{"formula": "Hf4Ta3N8", "sg": "#160", "case": "spin-unpolarized", "xc": "DFT (r2SCAN)", "density [g cm⁻³]": 12.99, "E_coh [eV atom⁻¹]": 7.39, "D(EF) [per eV per atom]": 0.239}
{"formula": "Eu2CH2", "sg": "#164", "xc": "DFT (r2SCAN)", "formation enthalpy [eV atom⁻¹]": -0.14}
{"formula": "NaGd2CuS4", "sg": "R3m", "xc": "DFT (PBE)", "density [g cm⁻³]": 4.94, "E_hull (compound itself excluded from the hull) [meV atom⁻¹]": 18, "E_coh [eV atom⁻¹]": 4.64}
{"formula": "Sc6WO12", "sg": "R-3", "xc": "hybrid DFT (HSE06)", "calculated minimum vertical gap between the valence and conduction bands [eV]": 4.83}
{"formula": "NpOSe", "sg": "P4/nmm", "experiment": "volume = 17.31 Å³/atom (100 K, diffraction)", "xc": "DFT (r2SCAN)", "volume per atom [Å^3/atom]": 17.7}
{"formula": "FeMoCl6", "sg": "#9", "xc": "r2SCAN+rVV10", "density [g cm⁻³]": 3.26, "E_hull (compound itself excluded from the hull) [meV atom⁻¹]": -16, "E_coh [eV atom⁻¹]": 3.57}
{"formula": "CdPoO3", "sg": "#148", "xc": "r2SCAN+rVV10", "density [g cm⁻³]": 8.16, "E_hull (compound itself excluded from the hull) [meV atom⁻¹]": 96, "E_coh [eV atom⁻¹]": 3.60}
{"formula": "Nb5S8", "sg": "#160", "xc": "DFT (PBE)", "calculated Eg [eV]": 0.00}